Experimentally, bulk Bi1 Sb3 Te6 (alloy, R-3m) has a band gap of 0.17 eV (FTIR absorption edge). Calculations on a (010)-oriented Bi1 Sb3 Te6 surface [P2_1/m] (6.4 Å film) with HISS yield a theoretical energy band gap of 0.39 eV.
Calculations on Ba2 Se1 Te1 [R-3m] with PBEsol yield a theoretical energy band gap of 1.52 eV.
With vdW-DF-C09, we obtain for a (010)-oriented Au1 Se5 Y6 surface [C2/m] (6.1 Å film) a theoretical energy band gap of 0.00 eV.
In the lab, As2 In3 P1 (alloy, F-43m) shows a band gap of 0.7 eV (0 K, transmission edge and photoluminescence). Calculations on As2 In3 P1 [Cmc2_1] with HSE06 yield a theoretical energy band gap of 0.79 eV.
With HSE06, we obtain for the (110) surface of Ag7Cu3 [P4/mmm] (4.0 Å film) a theoretical energy band gap of 0.00 eV.
With r2SCAN, we obtain for the (110) surface of Sc2NO [C2/c] (9.5 Å film) a theoretical energy band gap of 0.00 eV.
With HSE06, we obtain for Ga1 Mn1 Ni1 Rh1 [F-43m] a theoretical energy band gap of 0.00 eV.
With r2SCAN, we obtain for a (100)-oriented Cs1 H2 O2 P1 surface [Pnma] (12.7 Å film) a theoretical energy band gap of 5.58 eV.
Calculations on a freestanding sheet of Nb3 Te8 V1 [R-3m] (1 layer) with r2SCAN+D3(BJ) (remark: not the ground state) yield a theoretical energy band gap of 0.00 eV.
With HISS, we obtain for a (100)-oriented film of Fe1 Ru1 Ti6 (about 11 Å thick ({110} on the underlying tetragonal axes), with Co for the outermost Fe) a theoretical energy band gap of 0.00 eV.
With r2SCAN, we obtain for Ge2 Ni2 Np1 [I4/mmm] (remark: not the ground state) a theoretical energy band gap of 0.00 eV.
With HSE03, we obtain for a (001)-oriented pseudobrookite Sc2TiO5 surface (15.0 Å film) a theoretical energy band gap of 4.57 eV.